Task: estimate the hybrid DFT (HSE06) result for the (100) face of tetragonal Fr4OCl2 (space group I4/mmm, No. 139) (d_slab = 11.6 Å).
Answer: computed band gap 1.58 eV

Task: estimate the r2SCAN+D3(BJ) result for monoclinic H4MnO2Cl2 (space group C2/m, No. 12) (remark: not the ground state).
Answer: computed band gap 2.95 eV

Q: What does HSE06+D3(BJ) give for a 2D sheet of monoclinic TaMoS2Se2 (space group P2/m, No. 10) (2L)?
A: The computed band gap is 0.00 eV.

Q: What does N12-SX give for Po2SO3 (space group Pn-3m)?
A: The computed band gap is 1.38 eV.

Q: What does hybrid DFT (HSE06) give for the (0001) face of hexagonal Au2Bi3 (space group P63/mmc, No. 194) (d_slab = 6.7 Å)?
A: The computed band gap is 0.00 eV.

Task: estimate the HISS result for the (11-20) face of trigonal InB2P2As (space group P3m1, No. 156) (d_slab = 7.0 Å).
Answer: computed band gap 1.38 eV

Task: estimate the hybrid DFT (HSE06) result for monoclinic Sc2BiS (space group C2/m, No. 12).
Answer: computed band gap 0.00 eV

Q: What does DFT (r2SCAN) give for the (010) face of monoclinic La2YIn3Te6 (space group C2/m, No. 12) (d_slab = 13.3 Å)?
A: The computed band gap is 0.77 eV.

In experiments on bulk LiInI4O12 (P-1), the band gap is 4.27 eV (optical diffuse reflectance).
Task: estimate the HSE06+D3 result for a 2D sheet of triclinic LiInI4O12 (space group P-1, No. 2) (1-layer-thick film).
Answer: computed band gap 4.72 eV

Q: What does AM05 give for rhombohedral Rb5CuBi2 (space group R-3m, No. 166)?
A: The computed band gap is 0.18 eV.

Experimentally, Mg2GeSe4 (orthorhombic, Pnma) has a band gap of 2.02 eV (single crystal).
Q: What does DFT (r2SCAN) give for Mg2GeSe4 (space group Fd-3m)?
A: The computed band gap is 0.00 eV.

Q: What does DFT (r2SCAN) give for monoclinic W4B3 (space group C2/m, No. 12)?
A: The computed band gap is 0.00 eV.